compound, symmetry, system, method, remark, result, observed
HfZr2O3, "P-62m, #189", -, DFT (r2SCAN), -, magnetic moment 0.0 μB per atom, -
HfS, P63/mmc, (10-13) surface, DFT (r2SCAN), -, surface formation energy 0.8 J/m^2, -
Cs5SiBiAs2, "Pnma, #62", -, DFT (r2SCAN), -, volume per atom 42 A^3/atom, -
Ca2Cu3Zn8Al6, "P-1, #2", -, DFT (r2SCAN), -, volume per atom 16 A^3/atom, -
WRu3, P-6m2, -, "r2SCAN, for the best-conducting or the mean polarisation", above a zero of ε1 at 1.17 eV that is too damped to count, energy ħω_pl of the lowest plasma resonance (highest-conductivity or mean polarisation) 10.90 eV, -
Fe8Co3Ga, "P4/mmm, #123", (112) slab, DFT (r2SCAN), -, surface formation energy 2.5 J/m^2, -
Mg4Te3Br2, "I-4m2, #119", -, hybrid DFT (HSE06), -, calculated smallest valence-to-conduction band separation at the same k-point 3.33 eV, -
ZnAlSiAsTe3, "Cm, #8", -, hybrid DFT (HSE06), -, magnetic moment 0.0 μB per atom, -
Sc6O5, "C2/m, #12", -, DFT (PBEsol), -, electron-phonon-coupling-weighted log-average phonon energy 31.7 meV; intrinsic London penetration depth 73 nm; clean-limit coherence length 139 nm; superconducting gap anisotropy on the Fermi surface 34 %; λ⟨ω²⟩ 648 meV², -
Fe2SiS4, "P-42m, #111", -, DFT (r2SCAN), -, volume per atom 20 A^3/atom, Fe2SiS4 (Pnma): volume = 18.54 Å³/atom (diffraction)
MnFe6Co2, "C2/m, #12", (51-1) slab, DFT (r2SCAN), -, vacuum work function 4.8 eV, -
InF2, "Fm-3m, #225", -, "r2SCAN+rVV10, from the Fermi surface", -, average plasma frequency ωp 3.79 eV, -
antifluorite Be2B, "Fm-3m, #225", spin-orbit: if heavy, isotropic Eliashberg theory in r2SCAN, -, Tc (isotropic Migdal–Eliashberg) 9.0 K, -
CsGa3S5, "P21/c, #14", -, r2SCAN+rVV10, -, volume per atom 26 A^3/atom, -
SiPF7, "R3m, #160", (11-23) slab, r2SCAN+rVV10, -, surface formation energy 0.1 J/m^2, -
AlTi4N5, "I4/mmm, #139", -, DFT (r2SCAN), -, hyperbolic bandwidth 0.10 eV; C*ab 52; perceptual lightness L* 83; a* value -2; b* (yellowness/blueness) 52; minimum plasma energy over polarizations 3.42 eV, -
Y3ThN4, "Pm-3m, #221", spin-orbit: if heavy, "the bands' velocities (r2SCAN, with PBEsol's spin-orbit correction)", -, "Drude plasma energy at the r2SCAN level, with any correction for the spin-orbit interaction 4.32 eV", -
MoRe2B6, "Cmcm, #63", -, DFT (r2SCAN), -, magnetic moment 0.0 μB per atom, -
BaCoN, "Cmcm, #63", -, DFT (r2SCAN), -, magnetic moment 0.0 μB per atom, -
GeS, C2/m, -, r2SCAN+rVV10, -, D_calc 3.55 g/cm³; decomposition energy ΔEd (compound minus competing phases) 72 meV per atom; atomization energy per atom 3.80 eV atom⁻¹; DOS at EF 0.03 per eV per atom, GeS (Pnma): cohesive energy = 715 kJ/mol (heats of formation); GeS (amorphous): density = 3.31 g/cm³ (freshly precipitated powder)
Zr6BeB11, P-62m, (10-12) surface, DFT (r2SCAN), -, surface formation energy 3.4 J/m^2, -
Ta5Nb4Ni28, "C2/m, #12", -, DFT (r2SCAN), -, magnetic moment 0.0 μB per atom, -
Zr2TiGeO8, "I-42m, #121", -, hybrid DFT (HSE06), -, calculated smallest valence-to-conduction band separation at the same k-point 3.97 eV, -
KSrLa3Te10, I4mm, -, "r2SCAN, from the optical spectrum", -, intraband plasma frequency 4.90 eV, -
InTeSe, "P21/c, #14", (100) slab, r2SCAN+rVV10, -, ionisation energy 5.5 eV, -
SiOSe, "I212121, #24", -, DD-RSH-CAM with spin-orbit coupling, -, calculated VBM–CBM gap 4.7 eV, -
TlRhSe2, R-3m, -, DFT (r2SCAN), -, volume per atom 23 A^3/atom, -
NaPd3Hg5, "Aem2, #39", (111) slab, DFT (r2SCAN), -, surface formation energy 0.7 J/m^2, -
Cs4SrO3, "Pbca, #61", -, DFT (r2SCAN), -, D_calc 4.40 g/cm³; decomposition energy ΔEd (compound minus competing phases) 109 meV per atom; atomization energy per atom 3.10 eV atom⁻¹, -
LiHf2Co2CuSn2, "R3m, #160", "temperature: 300, bands: hse06, carriers: holes, doping: 19", "strained cells' levels (r2SCAN, without spin-orbit coupling)", -, hole deformation potential 1.1 eV, -
LiPN2, "I-42d, #122", -, DFT (r2SCAN), -, enthalpy of formation -1.0 eV atom⁻¹, -
Ni4VO4(PO4)F2, "P21/c, #14", -, r2SCAN+U, -, enthalpy of formation -2.0 eV atom⁻¹, -